PBEsol run on B1 Sc3 Tl1 (Pm-3m) (remark: doubtful: differences from other cells or methods may come from unequal k-meshes, smearings or other settings) finished: longitudinal speed of sound in a polycrystal = 5.238 km/s, transverse speed of sound in a polycrystal = 3.163 km/s, elastic Debye temperature = 384.6 K
revPBE run on As2 Cd1 Sn1 (R-3m) finished: longitudinal speed of sound in a polycrystal = 3.791 km/s, transverse speed of sound in a polycrystal = 1.952 km/s, elastic Debye temperature = 224.3 K [lab value: As2 Cd1 Sn1 (I-42d): transverse speed of sound = 2.06 km/s; As2 Cd1 Sn1 (chalcopyrite, I-42d): Debye temperature = 234 K (calorimetric, 0 K value, low-temperature specific heat)]
LDA run on rock-salt SnTe finished: longitudinal speed of sound in a polycrystal = 3.738 km/s, transverse speed of sound in a polycrystal = 2.200 km/s, elastic Debye temperature = 233.4 K [lab value: longitudinal speed of sound = 3250 m/s (ultrasonic pulse echo), transverse speed of sound = 1.838 km/s, Debye temperature = 150 K (rock salt, 300 K)]
MACE-MPA-0 (machine-learned potential) run on MnFe3 (Pm-3m) finished: longitudinal speed of sound in a polycrystal = 5.240 km/s, transverse speed of sound in a polycrystal = 3.377 km/s, elastic Debye temperature = 496.6 K
SevenNet-l3i5 (machine-learned potential) run on Cr3 Si1 (Fm-3m) finished: longitudinal speed of sound in a polycrystal = 6.686 km/s, transverse speed of sound in a polycrystal = 2.897 km/s, elastic Debye temperature = 430.0 K [lab value: Cr3 Si1 (Pm-3n): Debye temperature = 439 K (film, Bloch-Grüneisen fit with parallel resistor, resistivity fit)]
PET-MAD-S 1.6 (machine-learned potential) run on Cu1 Se1 (F-43m), lattice parameters set to CuS values finished: longitudinal speed of sound in a polycrystal = 5.016 km/s, transverse speed of sound in a polycrystal = 0.807 km/s, elastic Debye temperature = 106.3 K
PET-MAD-S 1.6 (machine-learned potential) run on Hf1 N1 (Fm-3m), lattice parameters set to TiN values finished: longitudinal speed of sound in a polycrystal = 7.012 km/s, transverse speed of sound in a polycrystal = 3.501 km/s, elastic Debye temperature = 551.3 K [lab value: unstrained Hf1 N1 (B1, Fm-3m): Debye temperature = 421 K (calorimetric, computed per mole of metal atoms, not per mole of all atoms, low-temperature specific heat)]
SevenNet-0 (machine-learned potential) run on L12 Au3Ni finished: longitudinal speed of sound in a polycrystal = 3.149 km/s, transverse speed of sound in a polycrystal = 0.923 km/s, elastic Debye temperature = 123.4 K
PET-OMat-S (machine-learned potential) run on Fe1 Mn6 Pd1 (Pm-3) (remark: not the ground state) finished: longitudinal speed of sound in a polycrystal = 5.031 km/s, transverse speed of sound in a polycrystal = 2.660 km/s, elastic Debye temperature = 390.8 K
SevenNet-0 (machine-learned potential) run on altaite (PbTe) finished: longitudinal speed of sound in a polycrystal = 2.902 km/s, transverse speed of sound in a polycrystal = 1.651 km/s, elastic Debye temperature = 166.4 K [lab value: longitudinal speed of sound = 2900 m/s (NaCl type), transverse speed of sound = 1600 m/s, or 1.6 km/s (NaCl type), Debye temperature = 130 K (rock salt, 300 K)]
PET-OMat-S (machine-learned potential) run on TiN (Fm-3m), on the lattice of ZrN finished: longitudinal speed of sound in a polycrystal = 6.440 km/s, transverse speed of sound in a polycrystal = 3.899 km/s, elastic Debye temperature = 558.3 K [lab value: unstrained TiN (B1, Fm-3m): Debye temperature = 636 K (calorimetric, computed per mole of metal atoms, not per mole of all atoms, low-temperature specific heat)]
LDA run on rock-salt PbSe (Fm-3m) finished: longitudinal speed of sound in a polycrystal = 3.370 km/s, transverse speed of sound in a polycrystal = 1.897 km/s, elastic Debye temperature = 209.3 K [lab value: longitudinal speed of sound = 3200 m/s (300 K, ultrasonic pulse-echo), transverse speed of sound = 1750 m/s (300 K, ultrasonic pulse-echo), Debye temperature = 138 K (cubic, single crystal)]
MACE-MPA-0 (machine-learned potential) run on Cd3 Nb2 P4 (P-43m) finished: longitudinal speed of sound in a polycrystal = 4.651 km/s, transverse speed of sound in a polycrystal = 2.107 km/s, elastic Debye temperature = 249.9 K
PET-OMat-S (machine-learned potential) run on Pd (Fd-3m) finished: longitudinal speed of sound in a polycrystal = 4.570 km/s, transverse speed of sound in a polycrystal = 2.302 km/s, elastic Debye temperature = 303.9 K [lab value: Pd (fcc, Fm-3m): longitudinal speed of sound = 4540 m/s (293 K), transverse speed of sound = 1900 m/s; Pd (phase not stated): Debye temperature = 275 K (calorimetric, from data near half the Debye temperature)]
MACE-MPA-0 (machine-learned potential) run on Li2 Y1 (Fd-3m), lattice parameters set to Li2Ca values finished: longitudinal speed of sound in a polycrystal = 3.104 km/s, transverse speed of sound in a polycrystal = 1.691 km/s, elastic Debye temperature = 184.4 K
PBEsol run on cubic CoGe finished: longitudinal speed of sound in a polycrystal = 5.738 km/s, transverse speed of sound in a polycrystal = 3.096 km/s, elastic Debye temperature = 450.5 K [lab value: Debye temperature = 403 K (calorimetric, T^3 term of the low-temperature heat capacity)]
MACE-MPA-0 (machine-learned potential) run on L12 Fe3Ge finished: longitudinal speed of sound in a polycrystal = 5.577 km/s, transverse speed of sound in a polycrystal = 2.771 km/s, elastic Debye temperature = 402.2 K
RPBE run on rock-salt SnS finished: longitudinal speed of sound in a polycrystal = 4.289 km/s, transverse speed of sound in a polycrystal = 2.473 km/s, elastic Debye temperature = 276.1 K [lab value: SnS (Pnma): longitudinal speed of sound = 3715 m/s (ultrasonic pulse echo), transverse speed of sound = 1.701 km/s (ultrasonic pulse echo); SnS (orthorhombic, Pnma): Debye temperature = 270 K (80 K)]
PET-OMAD-S (machine-learned potential) run on N1 Nb1 (Fm-3m) finished: longitudinal speed of sound in a polycrystal = 8.244 km/s, transverse speed of sound in a polycrystal = 4.446 km/s, elastic Debye temperature = 674.8 K [lab value: Debye temperature = 363 K (calorimetric, heat capacity); N1 Nb1 (hexagonal epsilon-N1 Nb1, P63/mmc): longitudinal speed of sound = 8.77 km/s (ceramic, 300 K, ultrasonic interferometry), transverse speed of sound = 4.91 km/s (ceramic, 300 K, ultrasonic interferometry)]
PET-OMat-S (machine-learned potential) run on Mn2SiO4 (Fd-3m) (remark: not the ground state) finished: longitudinal speed of sound in a polycrystal = 7.707 km/s, transverse speed of sound in a polycrystal = 4.152 km/s, elastic Debye temperature = 623.2 K [lab value: Mn2SiO4 (Pnma): longitudinal speed of sound = 6.99 km/s (300 K, isotropic average, from elastic constants), Debye temperature = 535 K (300 K, from elastic constants); Mn2SiO4 (olivine, Pnma): transverse speed of sound = 3.636 km/s (single crystal, 298 K, Hill average of single-crystal constants, resonance)]
PET-OMat-S (machine-learned potential) run on Al2 Ir1 Li1 (Fm-3m), lattice parameters set to LiIrGa2 values finished: longitudinal speed of sound in a polycrystal = 5.117 km/s, transverse speed of sound in a polycrystal = 2.753 km/s, elastic Debye temperature = 377.9 K
LDA run on NaCl-type SnSe finished: longitudinal speed of sound in a polycrystal = 4.103 km/s, transverse speed of sound in a polycrystal = 2.336 km/s, elastic Debye temperature = 259.9 K [lab value: SnSe (Pnma): transverse speed of sound = 1250 m/s, or 1.25 km/s (ultrasonic pulse echo), Debye temperature = 142 K (300 K, from elastic constants, derived from sound speeds along b, ultrasonic pulse-echo); SnSe (α, Pnma): longitudinal speed of sound = 2717 m/s]
SevenNet-0 (machine-learned potential) run on Ba2 Mn1 O6 Ti1 (Fm-3m) (remark: not the ground state) finished: longitudinal speed of sound in a polycrystal = 5.982 km/s, transverse speed of sound in a polycrystal = 3.517 km/s, elastic Debye temperature = 496.1 K
revPBE run on Al3 As1 Sb2 (Imm2) finished: longitudinal speed of sound in a polycrystal = 4.965 km/s, transverse speed of sound in a polycrystal = 2.891 km/s, elastic Debye temperature = 312.9 K
GFN1-xTB (tight binding) run on AlGa3N4 (Pm-3m) finished: longitudinal speed of sound in a polycrystal = 6.055 km/s, transverse speed of sound in a polycrystal = 3.470 km/s, elastic Debye temperature = 518.2 K
PBEsol run on Sr3PBi (Pm-3m) finished: longitudinal speed of sound in a polycrystal = 3.770 km/s, transverse speed of sound in a polycrystal = 2.268 km/s, elastic Debye temperature = 223.9 K
CHGNet 0.3.0 (machine-learned potential) run on Se (Pm-3m) finished: longitudinal speed of sound in a polycrystal = 4.202 km/s, transverse speed of sound in a polycrystal = 1.405 km/s, elastic Debye temperature = 170.3 K [lab value: Se (amorphous): longitudinal speed of sound = 1.84 km/s (ultrasonic), transverse speed of sound = 0.96 km/s (290 K); Se (hexagonal, P3121): Debye temperature = 150 K (determined at low temperature)]
rigid-ion Morse (force field) run on Ba2 O6 Ti1 Zr1 (Fm-3m) finished: longitudinal speed of sound in a polycrystal = 6.840 km/s, transverse speed of sound in a polycrystal = 3.805 km/s, elastic Debye temperature = 527.1 K
PBE+U run on GeCO4 (F-43m) finished: longitudinal speed of sound in a polycrystal = 8.037 km/s, transverse speed of sound in a polycrystal = 2.446 km/s, elastic Debye temperature = 332.3 K
CHGNet 0.3.0 (machine-learned potential) run on O3 Sr1 Zr1 (Pm-3m), lattice parameters set to SrRuO3 values finished: longitudinal speed of sound in a polycrystal = 8.328 km/s, transverse speed of sound in a polycrystal = 3.714 km/s, elastic Debye temperature = 535.6 K
SevenNet-0 (machine-learned potential) run on fluorite-type PtAl2 (Fm-3m) finished: longitudinal speed of sound in a polycrystal = 4.540 km/s, transverse speed of sound in a polycrystal = 1.880 km/s, elastic Debye temperature = 243.8 K
PET-OMat-S (machine-learned potential) run on ZrNb2 (Fd-3m) finished: longitudinal speed of sound in a polycrystal = 4.585 km/s, transverse speed of sound in a polycrystal = 1.640 km/s, elastic Debye temperature = 203.2 K